DFT results

At the PET-OMAD-S (machine-learned potential) level, ordered In0.2Ga0.4Al0.4Sb in R3m shows a V/N of 29.9 Å³ per atom.
At the SevenNet-0 (machine-learned potential) level, rock-salt ILi shows a V/N of 27.3 Å³ per atom. In experiments on it, the volume is 27.00 Å³/atom (diffraction).
At the DFT-PBEsol level, B1 PbSe shows a V/N of 28.3 Å³ per atom. Experiment gives it a volume of 28.71 Å³/atom (diffraction).
According to revPBE, ordered Mg0.25Zn0.75O in Pm-3m has a V/N of 10.2 Å³ per atom.
At the PET-MAD-S 1.6 (machine-learned potential) level, Ge2STe in Cm (remark: doubtful: it relaxed to a cell whose proportions differ from the given one's by over 8%) shows a V/N of 24.9 Å³ per atom.
At the PET-OMAD-S (machine-learned potential) level, PtIn2 in Fm-3m shows a V/N of 21.6 Å³ per atom. In the lab, it shows a volume of 21.48 Å³/atom (diffraction).
At the DFT-PBE level, As4Ru in P21/c shows a V/N of 19.3 Å³ per atom.
At the DFT-r2SCAN level, C2TiW in P-6m2 shows a V/N of 12.0 Å³ per atom.
According to DFT-PBEsol, zinc-blende GaP has a V/N of 20.1 Å³ per atom. Measurements on GaP (F-43m) find a volume of 20.24 Å³/atom (diffraction).
At the MACE-MPA-0 (machine-learned potential) level, Ag2KNbS4 in I-42m shows a V/N of 26.6 Å³ per atom.
According to DFT (LDA), Sr3ZrTi2O9 in Cmmm has a V/N of 12.3 Å³ per atom.
According to MACE-MPA-0 (machine-learned potential), B2 MgAu in Pm-3m has a V/N of 18.0 Å³ per atom. Measurements on it find a volume of 17.48 Å³/atom (diffraction).
At the DFT-PBEsol level, Li2O3Si in Cmc21 shows a V/N of 9.8 Å³ per atom. In experiments on it, the volume is 9.83 Å³/atom (298 K, diffraction).
According to DFT-PBEsol, InNa4O6V in Cm has a V/N of 14.9 Å³ per atom.
At the GFN1-xTB (tight binding) level, Al3As4Ga3P2 in P1 shows a V/N of 22.4 Å³ per atom.
According to DFT-PBEsol, rock-salt ScBi in Fm-3m has a V/N of 26.1 Å³ per atom.
According to r²SCAN+D4, HLi in Fm-3m has a V/N of 7.9 Å³ per atom. When it is measured, the volume is 8.16 Å³/atom (diffraction).
At the DFT-PBEsol level, alpha-AuTi3 in Pm-3m shows a V/N of 16.2 Å³ per atom. As measured, it has a volume of 17.83 Å³/atom (diffraction).
At the DFT-PBE level, ordered Ta2.5Nb0.5S2O2 in Pm shows a V/N of 16.9 Å³ per atom.
According to DFT-PBE, ordered YOBr0.25Cl0.75 in I4mm has a V/N of 20.7 Å³ per atom.
At the DFT-PBEsol level, AuMg3 in P63/mmc shows a V/N of 19.8 Å³ per atom. As measured, it has a volume of 19.72 Å³/atom (diffraction).
At the DFT (LDA) level, GeHgSb2 in R3m shows a V/N of 30.9 Å³ per atom.
At the DFT (LDA) level, CdCl2-type Br2Cd in R-3m shows a V/N of 26.0 Å³ per atom.
According to DFT-PBE, ordered Zr0.5Ti0.5N in P4/mmm has a V/N of 11.0 Å³ per atom.